| Formula | Symmetry | Case | Theory | Remark | Atomic volume [Å3/atom] | observed |
|---|---|---|---|---|---|---|
| Ag2AlFeS4 | #82 | - | SevenNet-l3i5 (machine-learned potential) | - | 21.9 | - |
| RbAlAsH | #160 | - | HSE06 | - | 23.3 | - |
| TaW3 | #71 | - | PET-OMAD-S (machine-learned potential) | - | 16.1 | - |
| MgMnW2O8 | #2 | SL with (m, n) = (2, 2) | HSE06 | not the ground state | 11.3 | - |
| ST12 elemental silicon | - | - | PBEsol | - | 17.9 | Si (Fd-3m): volume = 20.02 Å³/atom (298 K, diffraction) |
| HfAuIn | #216 | - | HSE12 | - | 21.9 | - |
| MgMnMo2O8 | #2 | SL with (m, n) = (2, 2) | r2SCAN | not the ground state | 11.0 | - |
| ZrO2 | P42/nmc | - | HSE06 | - | 11.2 | volume = 11.16 Å³/atom (diffraction) |
| Sc2Rh4Ni2BC | #123 | SL with (m, n) = (2, 2) | r2SCAN | - | 12.9 | - |
| 3R-TaS2 | R3m | - | LDA | - | 17.8 | TaS2 (Fmm2): volume = 35.06 Å³/atom (diffraction) |
| Sr2CaIn2Sb4 | #12 | - | MACE-MPA-0 (machine-learned potential) | - | 32.8 | - |
| silver indium disulfide | #166 | - | WC | - | 19.5 | volume = 19.76 Å³/atom (diffraction) |
| LiCuAl2Se4 | #82 | - | HSE06 | - | 22.4 | - |
| MgPd3Cu2 | #164 | - | PBEsol | - | 13.6 | - |
| dilanthanum trisulfide | #11 | - | r2SCAN | - | 27.2 | La2S3 (Pnma): volume = 25.78 Å³/atom (diffraction) |
| PuGa2 | #191 | - | r2SCAN | - | 20.1 | - |